{"formula": "cubic CdCl3Rb", "sg": "Pm-3m, no. 221", "case": "in the unit cell of CsCdCl3", "xc": "PBEsol+D3", "shear modulus (Hill average) [GPa]": 17.50, "Young's modulus (Hill average) [GPa]": 45.36, "elastic constant C11 [GPa]": 70.27, "elastic constant C12 [GPa]": 20.46, "elastic constant C44 [GPa]": 13.78}
{"formula": "IrTe2", "sg": "P-3m1", "case": "+1.5% uniaxial strain along [11-20]", "xc": "PBE+D3(BJ)", "volume [Å³ per atom]": 23.8, "lab value": "unstrained IrTe2 (C2): volume 23.77 Å³/atom (100 K, diffraction)"}
{"formula": "cubic BaFeO3", "xc": "PW91", "net magnetic moment [μB per atom]": 0.71, "lab value": "saturation moment per atom 0.7 μB (cubic perovskite, powder, in a saturating field, magnetisation)"}
{"formula": "tetragonal ordered Ta0.75Nb0.25Ru", "sg": "I4/mmm, no. 139", "case": "under uniaxial strain of +2.4% in the [001] direction", "xc": "MACE-MPA-0 (machine-learned potential)", "energy relative to the unstrained cell [meV/atom]": 8.998, "uniaxial stress, positive in tension [GPa]": 7.431}
{"formula": "orthorhombic Bi2S3", "sg": "Pnma, no. 62", "case": "in the unit cell of Bi2Se3", "xc": "RPBE", "mean electron effective mass [electron masses]": 0.39}
{"formula": "rhombohedral ordered CdSe0.5Te0.5", "sg": "R3m, no. 160", "xc": "PBE", "calculated band gap [eV]": 0.21}
{"formula": "tetragonal HLiO", "sg": "P4/nmm, no. 129", "case": "under uniaxial strain of -2.4% in the [110] direction", "xc": "PBE0@PBE", "calculated smallest direct gap [eV]": 6.944}
{"formula": "monoclinic AlCu3In2O6", "sg": "C2/m, no. 12", "case": "at 12 gigapascals", "xc": "PBE", "remark": "doubtful", "hole mass (harmonic mean over directions) [m_e]": 2.426}